According to LDA (VWN), Fe₂ZnSi [P4/mmm] (+4.5% uniaxial strain along [001], other dimensions held) has a magnetic moment per atom of 0.35 μ_B/atom.
At the GGA-PBEsol level, Ru₂Pt₂Ni₅ [C2/m] (on the lattice of Fe2Pt2Ni5) shows a magnetic moment per atom of 0.10 μ_B/atom.
In experiments on Ba3NiNb2O9 (P-3m1), the saturation moment per atom is 0.1467 μB (polycrystal, in a saturating field, 1.4 K, high-field DC magnetization). At the GGA-PBEsol level, Ba₃NiNb₂O₉ [P-3m1] shows a magnetic moment per atom of 0.13 μ_B/atom.
At the r²SCAN level, BaVAs₂O₈ [C2/m] (at 15 GPa) shows a magnetic moment per atom of 0.08 μ_B/atom.
When Fe0.5Ni0.5 (alloy, Fm-3m) is measured, the saturation moment per atom is 1.65 μB (magnetisation). At the HSE level, NiFe [R-3m] shows a magnetic moment per atom of 1.92 μ_B/atom.
At the GGA-PBEsol level, NbTaCo₁₀ [P312] (at 1.5 GPa) shows a magnetic moment per atom of 0.77 μ_B/atom.
At the OFR2 level, CsRuO3 [P21/c] (remark: not the ground state; doubtful) shows a magnetic moment per atom of 0.20 μ_B/atom.
At the SCAN+rVV10 level, TmCuGe [P6₃mc] shows a magnetic moment per atom of 0.60 μ_B/atom.
According to HSE, UAl3 [Pm-3m] (+2.25% uniaxial strain along [001], other dimensions held) (remark: not the ground state) has a magnetic moment per atom of 0.71 μ_B/atom.
According to r²SCAN, Sm₂YMn₄Sn₄ [Immm] has a magnetic moment per atom of 2.50 μ_B/atom.
According to r²SCAN, Mn₃Si [Pm-3m] has a magnetic moment per atom of 2.17 μ_B/atom.
According to HSE, Co₆Cu₃AlIn₂ [C2/m] has a magnetic moment per atom of 0.84 μ_B/atom.